When TiWO5 [Amm2] is calculated with PET-OMAD-S (machine-learned potential), the atomic volume is 13 A^3/atom.

When a two-dimensional (2D) nanosheet of gold(I) chloride (constrained to the AuBr lattice) is calculated with revPBE+D3(BJ), the valence band maximum below the vacuum level is 5.7 eV.

We ran PET-OMat-S (machine-learned potential) on CrMoB8 [C2/m] (+3% isotropic strain within the (010) plane) and found that its atomic volume is 8 A^3/atom.

When TiAl3-type TaPd3 is calculated with DFT-PBE, the atomic volume is 16 A^3/atom. As measured, it has a volume of 15.01 Å³/atom (diffraction).

When MnSO4 [Cmcm] (+1.5% biaxial strain in the (100) plane) is calculated with DFT-PBE, the directional harmonic mean hole mass ⟨1/m_h*⟩⁻¹ is 1.269 mₑ, the maximum local spin moment is 4.548 μ_B, the strain-induced change in total energy is 1.028 meV atom⁻¹ and the average of the two in-plane principal stresses (tension taken as positive) is 1.288 GPa. Experiment gives unstrained MnSO4 (orthorhombic, Cmcm) an ordered moment of 4.8 μB (for Mn, 4.2 K).

We ran DFT-r2SCAN on ScGaO3 [Cm] (remark: without LO-TO splitting) and found that its highest optical phonon frequency at Γ is 757 cm-1.

We ran HSE06@PBE on diamond cubic Si [Fd-3m] and found that its calculated band gap is 1.2 eV. Experimentally, it has a band gap of 1.12 eV (diamond structure).

When Mg3GaAlO6 [R3m] (+1.5% uniaxial strain along [0001]) is calculated with DFT-r2SCAN, the atomic volume is 11 A^3/atom.

We ran DFT-r2SCAN on AlB3N4 [P-4m2] (-1.5% biaxial strain in the (110) plane) and found that its atomic volume is 7 A^3/atom.

We ran DFT (LDA) on Al7P6As [R3m] and found that its single-crystal elastic constant C13 is 44.60 GPa, its single-crystal elastic constant C33 is 170.3 GPa, its single-crystal elastic constant C44 is 42.63 GPa, its Poisson's ratio ν_H in the Hill approximation is 0.264, its theoretical Vickers hardness (H_v, empirical model) is 7.306 GPa and its longitudinal sound velocity v_l (polycrystalline) is 7.587 km s⁻¹.

When NaCrSe2 [R-3m] is calculated with DFT-PBEsol, the a is 3.717 Å, the length of lattice vector c is 20.21 Å, the volumetric mass density is 4.798 g/cm^3, the avg. NN distance r_NN is 2.636 Å, the d_min(Cr–first shell) is 2.530 Å and the maximum first-shell bond length around chromium is 2.530 Å. In experiments on NaCrSe2 (R-3m), a = 3.71, c = 20.29 Å (NaHF2 type, hexagonal axes).

When W3Mo5N8 [Cm] is calculated with DFT-PBE, the d_min(Mo–first shell) is 2.149 Å and the maximum first-shell bond length around molybdenum is 2.247 Å.

We ran DFT (LDA) on rock-salt tin carbide and found that its bulk modulus B_0 is 154 GPa.

We ran DFT-PBEsol on HfMn6Sn6 [P6/mmm] (+1.5% uniaxial strain along [0001]) and found that its calculated band gap is 0.0 eV.

When Cd2SnGeAs4 [P1] is calculated with DFT (LDA), the D(E) averaged from about 0.4 eV below to about 0.4 eV above E_F is 0.174 states/eV per atom and the energy per atom referenced to the I-4 atomic arrangement is 55.84 meV atom⁻¹.

We ran DFT-r2SCAN on macedonite (lead titanate) and found that its calculated min. direct gap is 2.563 eV.

We ran PBE+U+D3 on AgBiO2 [P4mm] (on the lattice of AuBiO2) (remark: doubtful: the gap is so narrow that the bands may be crossed or inverted) and found that its calculated band gap is 0.1 eV.

We ran revPBE on a two-dimensional (2D) nanosheet of VZrS4 and found that its D(E) averaged from about 0.2 eV below to about 0.2 eV above E_F is 0.491 states/eV per atom, its electron spin polarization in an energy window around E_F is 86.16 % and its maximum local spin moment is 0.951 μ_B.

When titanium aluminide [Pnma] is calculated with DFT-r2SCAN, the atomic volume is 16 A^3/atom.

When MnAs2O6 [P-31m] is calculated with DFT (LDA), the calculated band gap is 0.2 eV.

We ran DFT-r2SCAN on aluminum nitride (-0.75% isotropic strain within the (0001) plane) and found that its calculated band gap is 5.0 eV. When unstrained AlN (P63mc) is measured, the band gap is 5.9 eV.

When Lu2GaAlO6 [Cm] is calculated with DFT-PBE (remark: doubtful), the directional harmonic mean hole mass ⟨1/m_h*⟩⁻¹ is 3.362 mₑ.

When Si2P2O [Cmc2_1] is calculated with DFT-PBE, the calculated min. direct gap is 1.758 eV.

We ran DFT-r2SCAN on VSnS4 [Cmmm] (at p = 6 GPa) and found that its D(E) averaged from about 0.2 eV below to about 0.2 eV above E_F is 0.237 states/eV per atom, its electron spin polarization in an energy window around E_F is 67.14 % and its maximum local spin moment is 1.253 μ_B.

When SrAg2ZrSe4 [Cmm2] is calculated with DFT-r2SCAN (remark: doubtful: it relaxed to a cell whose proportions differ from the given one's by over 8%; without LO-TO splitting), the highest optical phonon frequency at Γ is 216 cm-1.

When hcp Li [P63/mmc] (+2% uniaxial strain along [11-20]) is calculated with PET-MAD-S 1.6 (machine-learned potential), the strain-induced change in total energy is 0.481 meV atom⁻¹ and the tension-positive uniaxial stress is 0.353 GPa.

We ran SevenNet-0 (machine-learned potential) on ScInAl2O6 [R3] (-4.5% axial strain in the [0001] direction) and found that its atomic volume is 10 A^3/atom.

When WMo3S4Te4 [Pm] (+3% isotropic strain within the (001) plane) is calculated with DFT-PBE, the conduction-band effective mass is 0.72 mₑ.

When CdMg2Sb2 [P-3m1] is calculated with MACE-MPA-0 (machine-learned potential), the formation energy per atom is -0.2 eV/atom.

When ZrSeTe [P3m1] is calculated with PBE+D3(BJ), the calculated band gap is 0.0 eV.

We ran DFT (LDA) on In2GaAlSb4 [Pmm2] and found that its bulk modulus B_0 is 51 GPa.

We ran DFT-r2SCAN on α-tin [Fd-3m] and found that its atomic volume is 35 A^3/atom. Measurements on it find a volume of 34.19 Å³/atom (diffraction).